wurtzite CdTe (P63mc, #186), +1.5% shear strain between [11-20] and [1-100] / bond-order (force field) / strain energy E_s 0.379 meV/atom / σ_shear 0.231 GPa
CPZr2 (P4/mmm, #123) / MS0 / average volume per atom 15.9 Å³/atom
Sr4ZnCdAs4 (Cm) / r2SCAN meta-GGA / electron effective mass m* 0.13 m_e
Ta3AlC2 (P63/mmc), +1.5% uniaxial strain along [0001] / HSE06 hybrid DFT (remark: without LO-TO splitting) / highest phonon wavenumber at q = 0 (without LO–TO splitting) 714 cm-1
Ge3PbSiSn7 (P3m1, #156) / vdW-DF3-opt2 / average volume per atom 31.6 Å³/atom
Cu3Ga (I4/mmm) / MACE-MPA-0 (machine-learned potential) (remark: without LO-TO splitting) / highest phonon wavenumber at q = 0 (without LO–TO splitting) 212 cm-1
Au2Ti (I4/mmm, #139) / vdW-DF-cx / D(E) averaged from about 0.2 eV below to about 0.2 eV above E_F 0.644 states/eV per atom / average v_F 2.173 10⁵ m/s / spin polarisation near the Fermi level 27.92 % / largest local magnetic moment (spin contribution) 0.285 μ_B
Ag2CuMo2 (I4mm, #107), at 12 GPa / PET-OMat-S (machine-learned potential) / average volume per atom 14.5 Å³/atom
ZnCdOS (Cc) / DFT (PBEsol) / bulk modulus 93 GPa
PdAgNiSn2 (P3m1) / HISS (remark: without LO-TO splitting) / highest phonon wavenumber at q = 0 (without LO–TO splitting) 207 cm-1
Ni2MoWGe4Si4 (C222) / PET-OMat-S (machine-learned potential) / lowest q = 0 optical phonon frequency ν_opt (minus sign if imaginary) -126.0 cm-1
Au2PdZn (P4mm, #99) / r2SCAN-L (remark: doubtful: it includes the strain energy of another functional's geometry) / formation energy from the elements -0.24 eV atom⁻¹
HfTa2W3 (Cmm2, #35) / PET-OMAD-S (machine-learned potential) / G_VRH 42.34 GPa / polycrystalline Young's modulus (Hill) 118.7 GPa / Poisson's ratio (Hill) 0.402 / longitudinal wave velocity of the polycrystalline aggregate 3.821 km/s / shear sound speed (polycrystalline) 1.546 km/s / Debye temperature derived from elastic moduli 202.4 K
BSe (R-3m, #166), +0.8% biaxial strain in the (0001) plane / r2SCAN+D3(BJ) / computed band gap E_g 1.99 eV
GeO6Y2Zn (R-3, #148) / HSE06 hybrid DFT / average volume per atom 11.2 Å³/atom
BaFGaGe (P4/nmm, #129) / DFT-LDA / average volume per atom 20.9 Å³/atom
AuCuGe2Sr (I-4m2, #119) / r2SCAN meta-GGA / average volume per atom 20.0 Å³/atom
C54 Ge2Ti, -1% uniaxial strain along [001] / PET-OMAD-S (machine-learned potential) / average volume per atom 15.4 Å³/atom; vs experimental value: unstrained Ge2Ti (Fddd): volume 15.97 Å³/atom (diffraction)
TiMnCoGe (F-43m) / DFT (PBEsol) / G_VRH 120.8 GPa / polycrystalline Young's modulus (Hill) 307.1 GPa / elastic modulus C11 381.4 GPa / elastic modulus C12 144.9 GPa / elastic modulus C44 122.5 GPa / Poisson's ratio (Hill) 0.271
CdTe3Zn2 (Cmc21, #36) / r2SCAN+rVV10 / directional harmonic mean hole mass ⟨1/m_h*⟩⁻¹ 0.281 m_e
MoNbSi4 (C2/m, #12), at 1.5 GPa / r2SCAN meta-GGA / longest Nb–neighbour distance in the first coordination sphere 2.666 Å / volumetric change -0.750 %
ordered GaAs0.8P0.2 (Imm2, #44) / HSE06 hybrid DFT / formation energy from the elements -0.47 eV atom⁻¹
BaPb4S6Sn (C2/m, #12) / HSE06 hybrid DFT / density ρ 6.456 g cm⁻³ / mean nearest-neighbour (NN) spacing 2.919 Å / lattice constant a 7.420 Å / unit cell dimension b 12.73 Å / unit cell dimension c 7.362 Å / conventional unit cell angle β 109.2 deg
BaInAlGe2 (P3m1) / DFT (PBEsol) / bulk modulus 51 GPa